{"formula": "tetragonal TaRu2Ge", "sg": "I4/mmm", "xc": "DFT-r2SCAN", "volume [Å³/atom]": 14.7}
{"formula": "rhombohedral Al4Zr2TiO12", "sg": "R-3", "xc": "DFT-HSE06", "volume [Å³/atom]": 10.0}
{"formula": "BaCaCdAs2", "sg": "Cmc21", "xc": "r²SCAN+rVV10", "volume [Å³/atom]": 28.0}
{"formula": "rhombohedral Sr2ScBiO6", "sg": "R-3", "xc": "DFT-r2SCAN", "volume [Å³/atom]": 13.8}
{"formula": "BaAlGaB2O7", "sg": "R3", "xc": "MACE-MPA-0+D3(BJ) (machine-learned potential)", "volume [Å³/atom]": 15.5}
{"formula": "orthorhombic ordered BaMgSi0.5Ge0.5", "sg": "Pmc21", "xc": "rSCAN", "volume [Å³/atom]": 28.4}
{"formula": "Mg2Cd2HgS5", "sg": "Cm", "xc": "DFT-HSE06", "volume [Å³/atom]": 24.4}
{"formula": "tetragonal KTlSe2", "sg": "I4/mcm", "xc": "DFT-r2SCAN", "volume [Å³/atom]": 29.6}
{"formula": "YZn2O6", "sg": "P-31m", "xc": "DFT-r2SCAN", "volume [Å³/atom]": 11.9}
{"formula": "HfSnPtS6", "sg": "Cm", "xc": "rev-vdW-DF2", "volume [Å³/atom]": 21.2}
{"formula": "rhombohedral Sc4Ti2Zn7", "sg": "R3m", "xc": "MACE-MPA-0 (machine-learned potential)", "volume [Å³/atom]": 17.3}
{"formula": "monoclinic Sb2OSTe", "sg": "C2/m", "xc": "r²SCAN+D3(BJ)", "volume [Å³/atom]": 24.7}
{"formula": "BaSrGeAs2", "sg": "P21", "xc": "PET-OMAD-S (machine-learned potential)", "volume [Å³/atom]": 28.8}
{"formula": "LiO", "sg": "C2/m", "observed": "LiO (P63/mmc): volume = 8.37 Å³/atom (diffraction)", "xc": "DFT-HSE06", "volume [Å³/atom]": 8.8}
{"formula": "tetragonal TaZn", "sg": "P4/nmm", "xc": "DFT-r2SCAN", "volume [Å³/atom]": 16.6}
{"formula": "MgCdSSe", "sg": "Cm", "xc": "PET-OMAD-S (machine-learned potential)", "volume [Å³/atom]": 25.3}
{"formula": "orthorhombic YTaN2O", "sg": "Ima2", "xc": "MACE-MPA-0 (machine-learned potential)", "volume [Å³/atom]": 12.7}
{"formula": "hexagonal Zr6MnSn2", "sg": "P-62m", "xc": "HISS", "volume [Å³/atom]": 21.4}
{"formula": "orthorhombic ordered W0.5Mo0.5S1.5Se0.5", "sg": "Pmn21", "xc": "HSE06+D3", "volume [Å³/atom]": 18.4}
{"formula": "monoclinic Mg2ZrO4", "sg": "C2/m", "xc": "DFT-PBEsol", "volume [Å³/atom]": 12.8}
{"formula": "tetragonal Ta2MoPd", "sg": "P4/mmm", "xc": "r²SCAN+SOC", "volume [Å³/atom]": 16.6}
{"formula": "orthorhombic RaAg2SiS4", "sg": "I222", "xc": "PET-MAD-S 1.6 (machine-learned potential)", "remark": "doubtful", "volume [Å³/atom]": 24.2}
{"formula": "Rb2CuAuI6", "sg": "I4/mmm", "xc": "DFT-HSE06", "volume [Å³/atom]": 41.8}
{"formula": "CoRhAs2S2", "sg": "P21", "xc": "MACE-MPA-0 (machine-learned potential)", "volume [Å³/atom]": 15.8}